Calculated properties

Formula	Space group	System	Functional	Remark	Result	experiment
Si2CO6	C222, #21	-	HSE06@PBE	-	computed minimum direct band gap 7.986 eV	-
VMn2Hf	Fm-3m, #225	-	r²SCAN	doubtful	D(E) averaged from about 0.2 eV below to about 0.2 eV above EF 0.986 states/eV per atom; average electron speed at the Fermi level 3.894 10⁵ m/s; spin polarization ratio near the Fermi energy -41.73 %; modulus of rigidity (Hill average) 33.45 GPa; aggregate Young's modulus Y (VRH) 87.10 GPa; second-order elastic constant C11 109.2 GPa	-
ordered Ge0.125Si0.875C	R3m, #160	-	SevenNet-l3i5 (machine-learned potential)	-	heat of formation -0.18 eV per atom	-
Mo6Mn6P7	P-6	-	PBE	-	net magnetic moment μ 0.67 μB per atom	-
CoAgP4	P21/c, #14	-	SevenNet-l3i5 (machine-learned potential)	-	lowest optical phonon frequency at Γ (imaginary shown as negative) 41.85 cm-1	-
ordered Cd0.2Zn0.8Se	I-4m2, #119	-	PET-OMAD-S (machine-learned potential)	-	average volume per atom 23.4 Å³/atom	-
ZrSnC2	P-4m2	-	PBEsol	-	hole effective mass (harmonic mean over directions) 0.556 m₀	-
FeB-type manganese monoboride	Pnma, #62	+1% uniaxial strain along [100]	PBE	-	D(E) averaged from about 0.2 eV below to about 0.2 eV above EF 0.498 states/eV per atom; spin polarization ratio near the Fermi energy 28.49 %; largest single-site spin moment (m_max) 1.954 μ_B; elastic strain energy 0.737 meV/atom; uniaxial normal stress (compression negative) 3.029 GPa	-
sulvanite-type Cu3TaS4	P-43m	-	PBEsol	-	lowest optical phonon frequency at Γ (imaginary shown as negative) 88.40 cm-1; relative permittivity εr (electronic contribution, averaged over directions) 6.474; long-wavelength refractive index n∞ averaged over polarisation directions 2.545; optical birefringence (extraordinary minus ordinary) 0.000	Cu3TaS4 (P-43m): refractive index = 2.45 (film, at 477 nm, optical interference fringes)
ordered WS0.25Se1.75	Cm, #8	+1.5% uniaxial strain along [100]	LDA	-	elastic strain energy 0.874 meV/atom; uniaxial normal stress (compression negative) 0.884 GPa	-
Hg2AsI	R3m, #160	-	PBEsol	-	heat of formation -0.13 eV per atom	-
PtPdGeSi	Pm, #6	+2.4% uniaxial strain along [100]	r²SCAN	-	maximum first-shell Ge–neighbour separation r_max 2.962 angstrom; average Poisson strain -0.834 %	-
Ti4C3N	Pm-3m	+1.5% uniaxial strain along [001]	GFN1-xTB (tight binding)	without LO-TO splitting	ω_max(Γ) 545 cm-1	-
HfGeO4	Pmn21	+1.6% biaxial strain in the (001) plane	HSE06@PBE	-	computed band-gap energy 5.61 eV	-
thallium thiogallate	P-6m2, #187	-	PBE+D3(BJ)	-	modulus of rigidity (Hill average) 16.47 GPa; aggregate Young's modulus Y (VRH) 41.80 GPa; second-order elastic constant C11 77.11 GPa; second-order elastic constant C12 23.78 GPa; second-order elastic constant C13 12.30 GPa	-
YSc2InN4	P4mm, #99	-2.25% biaxial strain in the (001) plane	PBE	-	computed band-gap energy 0.45 eV	-